First-principles data

We ran PET-MAD-S 1.6 (machine-learned potential) on Ta2WCN2 (space group Pm) (+1.2% biaxial strain parallel to (010)) and found that its volume is 12 A^3/atom. We ran EAM (force field) on FeCoPd2 (space group Cmmm) and found that its volume is 13 A^3/atom. We ran PET-OMAD-S (machine-learned potential) on Mg2GaVP4 (space group I-4) (+2% biaxial strain parallel to (100)) and found that its volume is 22 A^3/atom. We ran GGA-PBE on CsLiSO (space group P3m1) and found that its volume is 26 A^3/atom. We ran SevenNet-l3i5 (machine-learned potential) on ScTaO4 (space group P-1) and found that its volume is 11 A^3/atom. When Ag2Se (P212121) is measured, the volume is 19.86 Å³/atom (290 K, diffraction). When Ag2Se (space group Fm-3m) is calculated with GGA-PBEsol, the volume is 21 A^3/atom. We ran DFT-LDA on Zn2STe (space group P3m1) and found that its volume is 23 A^3/atom. When B2NP (space group R3m) is calculated with GGA-PBE, the volume is 9 A^3/atom.